Simulation summary

Sr₂Ta₂O₇ (strontium tantalum oxide) (#12), (110) face, film 5.6 angstroms in thickness | HSE12s+SOC | calculated lowest direct bandgap: 5.482 eV; vs observed: bulk Sr2Ta2O7 (Cmcm): band gap = 4.6 eV
Ti₆PdSb (titanium palladium antimonide) (#200) | DFT-LDA | average DOS within approximately ±0.4 eV of the Fermi level: 1.092 states/eV per atom
orthorhombic perovskite LaYO₃(100), film 12.1 angstroms in thickness | HSE06 hybrid DFT | ionization energy: 6.04 eV
Ti₅TaN₆ (titanium tantalum nitride) (#12), neutral interstitial He, 36-site supercell | BEEF-vdW | average DOS within approximately ±0.4 eV of the Fermi level: 0.435 states/eV per atom
Fe₈N (iron nitride), (101) surface slab, film thickness ~8 Å | BLYP | average DOS within approximately ±0.2 eV of the Fermi level: 0.954 states/eV per atom | spin polarization ratio near the Fermi energy: -23.33 % | highest spin magnetic moment among all atomic sites: 2.757 μB
Ga₂AlAs₂Sb (#6), neutral As vacancy (site 2 of 4), 24-site supercell | B3PW91 (remark: doubtful) | calculated largest spacing between adjacent energy levels near the Fermi level: 0.280 eV | calculated highest occupied to lowest unoccupied eigenvalue gap: 0.000 eV | net spin magnetisation per cell: 0.250 μB | highest spin magnetic moment among all atomic sites: 0.024 μB
diamond cubic Sn, substitutional Pb atom, 1 in every 32 substituted | PET-MAD-S 1.6 (machine-learned potential) | ΔE_sub: 0.27 eV
CdGa₄Sb₄Se (#8), S on the Sb site (site 2 of 4), 1 in every 12 substituted | r2SCAN meta-GGA | unit cell dimension a: 7.527 Å | lattice parameter b: 4.325 Å | c: 17.77 Å | average bond length at the dopant site (4 nearest neighbors): 2.519 Å | lattice volume change on a per-atom basis: -0.725 %
Cd₅Zn₂Se₇ (cadmium zinc selenide) (#8), S on the Se site (site 1 of 7), 1 in every 21 substituted | r2SCAN meta-GGA | ΔE_sub: -0.15 eV
Mn2Fe4MgZnN2 (I4/mmm) | DFT-LDA | average DOS within approximately ±0.4 eV of the Fermi level: 1.121 states/eV per atom | spin polarization ratio near the Fermi energy: -15.94 % | highest spin magnetic moment among all atomic sites: 2.401 μB
Mg4HfAg5 (P4/mmm), (101) surface, 12.5 Å film | WC | average DOS within approximately ±0.2 eV of the Fermi level: 0.488 states/eV per atom
Ba2Pt6GeAs (R-3m), P substituting for As, 1 in 4 | GGA-PBEsol | average DOS within approximately ±0.4 eV of the Fermi level: 0.407 states/eV per atom
MgHfTi2O7 (C2) | HSE06 hybrid DFT | calculated largest spacing between adjacent energy levels near the Fermi level: 5.617 eV | calculated highest occupied to lowest unoccupied eigenvalue gap: 5.617 eV
In3P2As (P63mc), neutral P-on-As antisite, 36-atom cell, from the pure elements | HSE06 hybrid DFT (remark: doubtful: it includes the strain energy of another functional's geometry) | formation energy E_f: 0.06 eV
Hf₆AgSb₂ (hafnium silver antimonide), (101̄0) surface slab, film thickness ~13 Å, plane indexed on the ordered lattice, Ti replacing the outermost Hf atoms | r2SCAN meta-GGA | net magnetic moment μ: 0.26 Bohr magnetons per atom
Hf₅BN₄ (#87), O on the N site, 1 in every 12 substituted | HSE06 hybrid DFT | average DOS within approximately ±0.4 eV of the Fermi level: 0.208 states/eV per atom
C15 Laves phase TaV₂, Nb on the vanadium site, 1 in every 16 substituted | r2SCAN meta-GGA | unit cell dimension a: 7.134 Å | average bond length at the dopant site (6 nearest neighbors): 2.575 Å | lattice volume change on a per-atom basis: 1.370 %
FrRb₂Br₃ (francium rubidium bromide) (#164), neutral Fr vacancy, 24-site supercell | N12 | net spin magnetisation per cell: 0.999 μB | highest spin magnetic moment among all atomic sites: 0.092 μB
CuSbS₂(110) (#15), film 14.7 angstroms in thickness | SOGGA | calculated E_gap: 0.17 eV; vs observed: CuSbS2 (Pnma): band gap = 1.5 eV (direct, p-type)
Mg-Rh-Ag compound Mg₃RhAg₂ (#123), (110) face, film 11.2 angstroms in thickness | MS1 (remark: doubtful: it includes the strain energy of another functional's geometry) | surface energy: 1.21 J m⁻²
Ru5Pt4 (I4/mmm), Cu substituting for Pt, 1 in 12 | MACE-MPA-0 (machine-learned potential) | ΔE_sub: 0.55 eV
Zr₂SnSiTe₂ (#115) | HSE06 hybrid DFT | calculated highest occupied to lowest unoccupied eigenvalue gap: 0.000 eV
SrPdNiSb2 (P4/nmm), neutral Ni vacancy, 30-atom cell, from the pure elements | GGA-PBEsol | formation energy E_f: 0.36 eV
GaAl₂N₂P (#156), neutral N vacancy (next to 1 Al and 3 Ga), 24-atom simulation cell, with respect to the elemental phases | r2SCAN meta-GGA | formation energy E_f: 3.13 eV